First-principles data

compound; symmetry; theory; remark; result; experimental value
hcp Ru; P63/mmc; PBEsol, at 300 K with vibrations, on the crystal relaxed again in that; -; volume 13.4 Å³/atom; volume = 13.55 Å³/atom (diffraction)
spinel cadmium chromite; -; BEEF-vdW; -; spin moment of Cr 2.45 μB; -
zircon gadolinium vanadate; -; PBE+U; -; "elastic constant C33 283 GPa; elastic constant C44 41.9 GPa; elastic constant C66 15.4 GPa"; -
ruthenium dioxide; Pa-3; DFT (LDA); -; "isotropic shear modulus 171 GPa; isotropic Young's modulus 438 GPa; isotropic Poisson's ratio 0.285; elastic constant C11 539 GPa; elastic constant C12 239 GPa; elastic constant C13 239 GPa"; -
rock-salt rubidium chloride; Fm-3m; RPBE; without LO-TO splitting; highest zone-center phonon frequency 84 cm-1; RbCl (Fm-3m): highest zone-centre phonon = 118 cm⁻¹ (film, far-infrared transmission)
filled skutterudite PrFe4P12; -; LAK; -; volume 14.3 Å³/atom; volume = 14.03 Å³/atom (diffraction)
rhombohedral bismuth telluride; -; rev-vdW-DF2, Reuss's bound, as under hydrostatic pressure; -; bulk modulus 27 GPa; bulk modulus = 37.4 GPa (at room temperature)
Mn2Al3Si3O11(OH)3; P21/m; RPBE; -; volume 9.7 Å³/atom; volume = 9.33 Å³/atom (diffraction)
CaMn2O4 marokite; -; r²SCAN+U; -; formation energy -2.47 eV/atom; -
beryllium telluride; F-43m; HSEsol; -; "elastic constant C33 106 GPa; elastic constant C44 54.4 GPa; elastic constant C66 54.4 GPa"; -
eitelite Na2Mg(CO3)2; -; HSEsol; -; volume 10.2 Å³/atom; volume = 10.52 Å³/atom (diffraction)
RbBa2P5O15; Pc; DFT-PBEsol; -; formation energy -2.54 eV/atom; -